Calculated properties

1. Co2Ir (C2/c, #15), biaxial ε_∥ = -2.25%, (001) plane: PBE lattice constant a 7.589 Å, lattice constant b 4.412 Å, lattice constant c 4.934 Å, density 14.55 g/cm³, mean distance to the nearest neighbour 2.515 Å, shortest distance from Co to its first shell of neighbours 2.514 Å
2. AlCoPtTi (Pmmm, #47): PBEsol volume 13.5 Å³ per atom
3. spinel CdIn2O4 (Fd-3m, #227), biaxial ε_∥ = -0.75%, (001) plane: PBEsol volume 13.7 Å³ per atom [measured: unstrained CdIn2O4 (Fd-3m): volume = 13.75 Å³/atom (diffraction)]
4. ordered Mg0.5Zn0.5Te (Pmn21, #31): PBE formation energy -0.65 eV per atom
5. Ca2K3O6Sb (Fddd, #70), uniaxially strained by -3.6% along [010]: HSE06@PBE calculated smallest direct gap 4.796 eV
6. Br4Cd3F2 (I4/mmm, #139): SevenNet-0 (machine-learned potential) bulk modulus 26 GPa
7. C3La2 (I-43d, #220): SCAN calculated band gap 0.00 eV [measured: band gap = 0 eV (a metal, no gap)]
8. ordered InSe0.5S0.5 (P-6m2, #187), under biaxial strain of +2% in the (0001) plane, other dimensions fixed: r2SCAN+rVV10 hole mass (harmonic mean over directions) 0.232 m_e, energy relative to the unstrained cell 6.729 meV/atom, mean in-plane stress, positive in tension 1.904 GPa
9. Nb4CrGe (P4/mcc): PBE formation energy -0.06 eV per atom
10. ordered In0.5Al0.5P0.5As0.5 (Pmm2, #25): MACE-MPA-0 (machine-learned potential) volume 24.8 Å³ per atom
11. MgGeNAs (P3m1): PBE hole mass (harmonic mean over directions) 0.176 m_e
12. rock-salt OZn: SevenNet-l3i5 (machine-learned potential) bulk modulus 172 GPa [measured: bulk modulus = 202.5 GPa (powder, 300 K, high-pressure X-ray diffraction)]